First-principles data

Calculations on ScHfS (P4/nmm, No. 129) with SevenNet-0 (machine-learned potential) (remark: without LO-TO splitting) yield a highest optical phonon frequency at Γ of 262 cm⁻¹.

Calculations on Si5C3 (R3m) (-1% uniaxial strain along [0001]) with Tersoff (force field) (remark: without LO-TO splitting) yield a highest optical phonon frequency at Γ of 1189 cm⁻¹.

With rev-vdW-DF2, we obtain for moncheite (platinum ditelluride) (-0.8% biaxial strain in the (0001) plane) (remark: without LO-TO splitting) a highest optical phonon frequency at Γ of 168 cm⁻¹.

With HSE06, we obtain for Sc2ZrO (P63/mmc) (remark: without LO-TO splitting) a highest optical phonon frequency at Γ of 354 cm⁻¹.

As measured, CuGaS2 (I-42d) has a highest zone-centre phonon of 372 cm⁻¹ (chalcopyrite, Raman spectroscopy). Calculations on chalcopyrite copper gallium sulfide with PET-OMat-S (machine-learned potential) (remark: without LO-TO splitting) yield a highest optical phonon frequency at Γ of 342 cm⁻¹.

Calculations on CsKPdGe2 (P-6m2, No. 187) with LDA (remark: without LO-TO splitting) yield a highest optical phonon frequency at Γ of 389 cm⁻¹.

With SevenNet-l3i5 (machine-learned potential), we obtain for ZrMo3C4 (I4/mmm, No. 139) (remark: without LO-TO splitting) a highest optical phonon frequency at Γ of 641 cm⁻¹.

With r²SCAN, we obtain for HfSn2 (Cmcm, No. 63) (-0.75% biaxial strain in the (001) plane) (remark: without LO-TO splitting) a highest optical phonon frequency at Γ of 179 cm⁻¹.

Calculations on ordered Sn0.75Ge0.25Se (Pm, No. 6) (-2.25% uniaxial strain along [010]) with rVV10 (remark: without LO-TO splitting) yield a highest optical phonon frequency at Γ of 192 cm⁻¹.

With PBEsol, we obtain for BePb3S4 (C2/m) (remark: without LO-TO splitting) a highest optical phonon frequency at Γ of 911 cm⁻¹.

Calculations on TiPtCu2 (P4/mmm, No. 123) with PET-OMat-S (machine-learned potential) (remark: without LO-TO splitting) yield a highest optical phonon frequency at Γ of 216 cm⁻¹.

With PBEsol, we obtain for SrLa2O4 (Cmcm, No. 63) (remark: without LO-TO splitting) a highest optical phonon frequency at Γ of 516 cm⁻¹.

With PET-OMAD-S (machine-learned potential), we obtain for Sc4PSe3 (Pm-3m, No. 221) (+1% biaxial strain in the (111) plane) (remark: without LO-TO splitting) a highest optical phonon frequency at Γ of 290 cm⁻¹.

With PET-MAD-S 1.6 (machine-learned potential), we obtain for MgTi3C (Pm-3m, No. 221) (remark: without LO-TO splitting) a highest optical phonon frequency at Γ of 598 cm⁻¹.

Calculations on Mg4Cu3In (P4/mmm, No. 123) with PET-OMAD-S (machine-learned potential) (remark: doubtful: it relaxed to a cell whose proportions differ from the given one's by over 8%; without LO-TO splitting) yield a highest optical phonon frequency at Γ of 293 cm⁻¹.

With SOGGA, we obtain for Ta3In (P4/mmm, No. 123) (remark: without LO-TO splitting) a highest optical phonon frequency at Γ of 187 cm⁻¹.

As measured, CuAlO2 (R-3m) has a highest zone-centre phonon of 767.2 cm⁻¹ (rhombohedral delafossite, Raman spectroscopy). With r²SCAN, we obtain for 3R-copper aluminum oxide (remark: without LO-TO splitting) a highest optical phonon frequency at Γ of 778 cm⁻¹.

Calculations on SnGeSi4 (P3m1, No. 156) (-1.6% uniaxial strain along [0001]) with PBEsol (remark: without LO-TO splitting) yield a highest optical phonon frequency at Γ of 489 cm⁻¹.

With PBEsol, we obtain for CoPtCu10 (C2/m, No. 12) (remark: without LO-TO splitting) a highest optical phonon frequency at Γ of 267 cm⁻¹.

Calculations on Al4P2BiSb (P-4m2) with PET-OMAD-S (machine-learned potential) (remark: without LO-TO splitting) yield a highest optical phonon frequency at Γ of 393 cm⁻¹.

With vdW-DF2, we obtain for NbPt4 (I4/m, No. 87) (remark: without LO-TO splitting) a highest optical phonon frequency at Γ of 136 cm⁻¹.

Calculations on LaSc2NO2 (P-3m1, No. 164) with PBEsol (remark: without LO-TO splitting) yield a highest optical phonon frequency at Γ of 549 cm⁻¹.

With PBEsol, we obtain for hexagonal InGaO3 (P63/mmc, No. 194) (-1.5% uniaxial strain along [11-20]) (remark: without LO-TO splitting) a highest optical phonon frequency at Γ of 650 cm⁻¹.

Calculations on delta-Pd2Al3 (P-3m1) (at 3 GPa) with LDA (remark: without LO-TO splitting) yield a highest optical phonon frequency at Γ of 357 cm⁻¹.

Calculations on TiPtS3Se (P3m1, No. 156) (-0.8% biaxial strain in the (0001) plane) with r²SCAN+D3(BJ) (remark: without LO-TO splitting) yield a highest optical phonon frequency at Γ of 370 cm⁻¹.

Calculations on CuPd2Sn (Fm-3m, No. 225) with PET-OMat-S (machine-learned potential) (remark: without LO-TO splitting) yield a highest optical phonon frequency at Γ of 171 cm⁻¹.

Calculations on Ge2Si7C (R3m, No. 160) with PET-OMat-S (machine-learned potential) (remark: without LO-TO splitting) yield a highest optical phonon frequency at Γ of 729 cm⁻¹.

Calculations on Y2ZnSnN4 (Pm, No. 6) with PBEsol (remark: without LO-TO splitting) yield a highest optical phonon frequency at Γ of 604 cm⁻¹.

Calculations on CaPdPtGe2 (I-4m2, No. 119) with PET-OMAD-S (machine-learned potential) (remark: without LO-TO splitting) yield a highest optical phonon frequency at Γ of 246 cm⁻¹.

Calculations on IrIn6 (P4/mmm) (-3% biaxial strain in the (001) plane, other dimensions held) with PET-OMAD-S (machine-learned potential) (remark: without LO-TO splitting) yield a highest optical phonon frequency at Γ of 187 cm⁻¹.

With HSE06, we obtain for ordered Mg0.5Hg0.5Te (P-4m2, No. 115) (+1% biaxial strain in the (001) plane, other dimensions held) (remark: without LO-TO splitting) a highest optical phonon frequency at Γ of 243 cm⁻¹.

Calculations on MgYCu2Ga2 (P-3m1, No. 164) with PBEsol (remark: without LO-TO splitting) yield a highest optical phonon frequency at Γ of 257 cm⁻¹.